First-principles data

With PBEsol+U, we obtain for LuCuO2 [P63/mmc] a calculated minimum direct band gap of 2.742 eV.
With optPBE-vdW, we obtain for Au$_3$Al [P4/mmm] a ΔH$_f$ of -0.17 eV/atom.
Experiment gives NiFe (P4/mmm) a volume of 11.49 Å³/atom (diffraction). With LDA, we obtain for L10 NiFe an average volume per atom of 10.3 Å³/atom.
Calculations on LiLa$_2$FeO$_6$ [R$\bar{3}$] with AM05 (remark: not the ground state) yield a maximum spin magnetic moment on a single atom of 2.321 Bohr magnetons.
Calculations on Hf2SiGe [Amm2] with optB88-vdW yield a DOS within ~0.2 eV of E$_F$ of 0.299 states/eV per atom.
Calculations on SrAg2Se2 [P-3m1] with vdW-DF2 yield a ΔH$_f$ of -0.94 eV/atom.
Calculations on Zr2AgAuZn2 [P-6m2] with PET-MAD-S 1.6 (machine-learned potential) yield a ΔH$_f$ of -0.35 eV/atom.
With GW (G0W0@HSE06), we obtain for Na$_3$Hg$_2$In$_3$Te$_8$ [P$\bar{4}$] (at 1.5 GPa) a calculated minimum direct band gap of 1.671 eV.
With GGA-PBEsol, we obtain for Bi$_2$N [I4$_1$/amd] a ΔH$_f$ of 0.56 eV/atom.
With PET-OMat-S (machine-learned potential), we obtain for CdAu$_5$Al [P4/mmm] a frequency of the lowest Γ-point optical mode (negative values denote imaginary frequencies) of 50.33 cm⁻¹.
Calculations on ordered Mg$_{0.5}$Zn$_{0.5}$S$_{0.75}$Te$_{0.25}$ [R3m] with SevenNet-l3i5 (machine-learned potential) yield an average volume per atom of 24.0 Å³/atom.
With optB88-vdW, we obtain for IrPtGe4 [P4/mmm] a DOS within ~0.2 eV of E$_F$ of 0.308 states/eV per atom.
With r²SCAN, we obtain for MnNi$_5$ [Cmmm] a DOS within ~0.2 eV of E$_F$ of 0.668 states/eV per atom, a spin polarisation near the Fermi level of -55.19 % and a maximum spin magnetic moment on a single atom of 3.618 Bohr magnetons.
With r²SCAN, we obtain for CaAg$_2$ [Imma] (+3% biaxial strain in the (010) plane, other dimensions held) an average nearest-neighbour interatomic distance of 2.969 Å, a shortest bond length from Ag to its first coordination sphere of 2.815 Å and a d$_{max}$ from Ag to its first coordination shell of 3.507 Å.
With r2SCAN+SOC, we obtain for ZrPtGa [P6$_3$/mmc] (+1.5% uniaxial strain along [11-20]) an average volume per atom of 17.2 Å³/atom.
With HSE, we obtain for Pb$_3$ZnSe$_4$ [P4/mmm] a calculated electronic band gap of 0.45 eV.
Calculations on Ta$_4$N$_3$ [I4/mmm] with r²SCAN yield a DOS within ~0.2 eV of E$_F$ of 0.273 states/eV per atom.
With vdW-DF-cx, we obtain for Cu$_2$NiZrO$_4$ [P2/m] (remark: doubtful: it includes the strain energy of another functional's geometry) a ΔH$_f$ of -1.65 eV/atom.
Calculations on SrAu$_4$Sb [F$\bar{4}$3m] with HSE yield an average volume per atom of 21.7 Å³/atom.
With r2SCAN+D3(BJ)-ATM, we obtain for Mg$_2$ScWS$_6$ [R3] a ΔH$_f$ of -1.35 eV/atom.
Calculations on Ca$_4$TeSeF$_4$ [Cmmm] (+1% biaxial strain in the (001) plane) with GGA-PBEsol yield an average volume per atom of 18.3 Å³/atom.
Calculations on PbSn3Te4 [Cmmm] with SG4 yield a calculated electronic band gap of 0.00 eV.
Calculations on Cu$_2$CdGeTe$_4$ [I$\bar{4}$2m] with r2SCAN-L yield a ΔH$_f$ of -0.21 eV/atom.
Calculations on Rh2FeAl [P4/mmm] with GGA-PBEsol yield a DOS within ~0.2 eV of E$_F$ of 0.718 states/eV per atom, a mean magnitude of the group velocity on the Fermi surface of 2.496 10⁵ m/s, a spin polarisation near the Fermi level of -73.27 %, an arithmetic mean of the Voigt and Reuss shear moduli of 98.17 GPa, a Young's modulus E in the Hill approximation of 256.0 GPa and an elastic constant C$_{11}$ of 361.7 GPa.